[DFT-HSE06] PbGe2I6 (R-3, No. 148): calculated minimum direct energy gap = 2.68 eV
[DFT-HSE06] LiSrBi (Pnma): calculated minimum direct energy gap = 1.07 eV, calculated band gap with SOC = 0.50 eV
[DFT-HSE06] 2H-WSe2: calculated minimum direct energy gap = 1.94 eV, calculated band gap with SOC = 1.41 eV [observed: smallest direct gap = 1.69 eV (as the energy of the A exciton, extrapolated to 0 K, by reflectance contrast spectroscopy, on a flake 20 nm thick), band gap = 1.2 eV (2H)]
[DFT-HSE06] CuCdAlS3 (Cm, No. 8): calculated minimum direct energy gap = 1.93 eV